Formula; Space group; Case; Functional; Remark; Result; experiment
rhombohedral TiW₂B₆ (titanium tungsten boride); R3̄m, no. 166; -; PBEsol; -; E_form -0.52 eV per atom; -
monoclinic Au1 Br2 Cl1 Cs1; Cm, no. 8; ε_biax = -2% in the (100) plane; HSE06@PBE; doubtful: the step to a band edge, which was taken from another method's bands, may not hold here; computed smallest valence-to-conduction band gap at the same k-point 0.380 eV; -
tetragonal strontium titanium trioxide (SrTiO₃); P4mm, no. 99; -; HSE06; -; computed smallest valence-to-conduction band gap at the same k-point 3.779 eV; SrTiO3 (cubic perovskite, Pm-3m): smallest direct gap 3.75 eV
rhombohedral As5 Cr6 P1; R32, no. 155; -; SevenNet-l3i5 (machine-learned potential); -; "G_VRH 49.99 GPa; VRH Young's modulus 127.3 GPa; elastic stiffness coefficient c11 142.2 GPa; elastic stiffness coefficient c12 74.18 GPa; elastic stiffness coefficient c13 64.43 GPa; elastic stiffness coefficient c33 152.0 GPa"; -
trigonal Cd1 F1 Mg1 N1; P3m1, no. 156; ε_biax = -1.5% in the (0001) plane; PBEsol; -; strain component in the direction normal to (0001) 1.491 %; -
trigonal Y₂InGa₃N₆ (yttrium indium gallium nitride); P31m, no. 157; ε_biax = -3% in the (0001) plane; PBEsol; -; "strain energy E_s 17.71 meV per atom; ⟨σ_∥⟩ (tension positive) -6.918 GPa"; -
CaCu5-type LaCo₅; -; +2% (0001) biaxial strain, out-of-plane dimension fixed; vdW-DF2; -; "mean density of states in a window of roughly ±0.2 eV centred on E_F 1.712 states/eV per atom; near-E_F spin polarization -81.58 %; maximum spin magnetic moment on a single atom 1.478 μ_B"; unstrained LaCo5 (P6/mmm): ordered moment 1.76 μB (for Co, 293 K, time-of-flight neutron powder diffraction)
cubic CsHgF₃ (cesium mercury fluoride); Pm3̄m, no. 221; at the lattice parameters of CsPbF₃; PBEsol; -; bulk modulus B_0 24 GPa; -